Cs₂LiIrCl₆ (space group Fm3̄m, no. 225); SG4; theoretical E_g^dir: 1.374 eV
ordered ZnS₀.₅Se₀.₅ (space group P3m1, no. 156), +2.25% strain along the [0001] axis, no transverse cell relaxation; HSE06; theoretical E_g^dir: 2.498 eV
CsYTeSe (space group R3m, no. 160), fixed CsAcTeSe cell; r2SCAN; theoretical E_g^dir: 2.614 eV
ZnGaAlS₂O₂ (space group C2, no. 5); MGGAC; theoretical E_g^dir: 2.530 eV
K₂NaAsBr₂Cl₄ (space group I4/mmm, no. 139); MS-B86bl; theoretical E_g^dir: 3.272 eV
Mg₂In₃AlO₈ (space group R3̄m, no. 166); PBEsol; theoretical E_g^dir: 2.126 eV
ZnIn₂O₄ (space group Imma, no. 74); HSE06; theoretical E_g^dir: 2.102 eV
β-PtO2 (space group Pnnm), -4.5% uniaxial strain along [001]; HSE06; theoretical E_g^dir: 2.206 eV; E_strain: 30.25 meV atom⁻¹; uniaxial stress σ (positive in tension): -19.25 GPa
CsMgBeF₅ (space group P1, no. 1); HSE06; theoretical E_g^dir: 8.248 eV
BeCN₂ (space group I4̄2d, no. 122), under 3 GPa pressure; HSE06; theoretical E_g^dir: 5.796 eV
SrCaNI (space group P6₃mc, no. 186); GW (G₀W₀@HSE06); theoretical E_g^dir: 3.603 eV
Rb2CaCl2I2 (space group I4/mmm); LAK; theoretical E_g^dir: 4.717 eV
alpha-SnS (space group Pnma), +2.4% biaxial strain in the (010) plane, other dimensions held; mBJ; theoretical E_g^dir: 1.834 eV [observed: unstrained SnS (alpha-SnS, orthorhombic Pnma): smallest direct gap = 1.3 eV (single crystal, 300 K, spectroscopic ellipsometry)]
CaNiF₆ (space group R3̄, no. 148), +4.5% strain along the [11̄00] axis, no transverse cell relaxation; HSE06; theoretical E_g^dir: 4.374 eV
Cs₂CdCl₂Br₂ (space group I4/mmm, no. 139); HSE06; theoretical E_g^dir: 4.261 eV; hole effective mass (harmonic mean over directions): 2.823 m_0; arithmetic mean of the Voigt and Reuss shear moduli: 6.85 GPa; E_Hill: 17.92 GPa; stiffness matrix element C11: 30.46 GPa; stiffness matrix element C12: 9.04 GPa
OsO₄ (space group I4̄2m, no. 121), under 6 GPa pressure; HSE06+D3; theoretical E_g^dir: 4.426 eV
RbNaPtC2 (space group P3m1); TM; theoretical E_g^dir: 0.619 eV
SnGeSi2O8 (space group P2/m); WC; theoretical E_g^dir: 2.583 eV
InAl₂P₂As (space group I4̄m2, no. 119), (110)-plane biaxial strain: -3%; GW (G₀W₀@r²SCAN); theoretical E_g^dir: 2.329 eV
thortveitite-type In₂Ge₂O₇ (space group C2/m, no. 12), under +3.6% shear between [100] and [010]; WC; theoretical E_g^dir: 2.060 eV [observed: unstrained In2Ge2O7 (C2/m): band gap = 4.43 eV]
ordered Mg₀.₅Zn₀.₅S (space group I4̄2d, no. 122), +3% strain applied along the [110] axis; HISS; theoretical E_g^dir: 4.376 eV; E_strain: 4.185 meV atom⁻¹; uniaxial stress σ (positive in tension): 2.112 GPa
Mg₂InNbO₆ (space group R3, no. 146), fixed Mg₂LaNbO₆ cell; HSE06; theoretical E_g^dir: 4.943 eV
ordered MgS₀.₇₅Te₀.₂₅ (space group Cm, no. 8); HSE06; theoretical E_g^dir: 2.830 eV
MgZnO2 (space group P3m1); mTASK; theoretical E_g^dir: 3.522 eV [observed: MgZnO2 (alloy, P63mc): band gap = 4.5 eV (film)]
zinc-blende AlAs, under 3 GPa pressure; SCAN; theoretical E_g^dir: 2.856 eV [observed: AlAs (F-43m) at ambient pressure: smallest direct gap = 3.02 eV (298 K, at zone centre)]
BeHgS₂ (space group Cm, no. 8), (001)-plane biaxial strain: +1.5%; HSE06; theoretical E_g^dir: 2.087 eV
Mg₆GeO₈ (space group Fm3̄m, no. 225); v2-sregTM; theoretical E_g^dir: 4.634 eV
chalcopyrite CdSnP₂; WC; theoretical E_g^dir: 0.302 eV [observed: band gap = 1.14 eV]
K₂NaInBr₄ (space group P2/m, no. 10); TPSSh; theoretical E_g^dir: 3.845 eV
Cu2CdTiS4 (space group I-42m), -1% uniaxial strain along [100]; PBEsol+SOC; theoretical E_g^dir: 0.784 eV
chalcopyrite CuAlS2 (space group I-42d), +3% uniaxial strain along [001]; r2SCAN; theoretical E_g^dir: 2.260 eV [observed: unstrained CuAlS2 (I-42d): band gap = 3.49 eV (300 K, optical)]
chalcopyrite CuGaS₂ (space group I4̄2d, no. 122); GLLB-SC; theoretical E_g^dir: 2.184 eV [observed: band gap = 2.53 eV (with an exciton binding energy of 29 meV added, extrapolated to 0 K, by photoluminescence, on a single crystal)]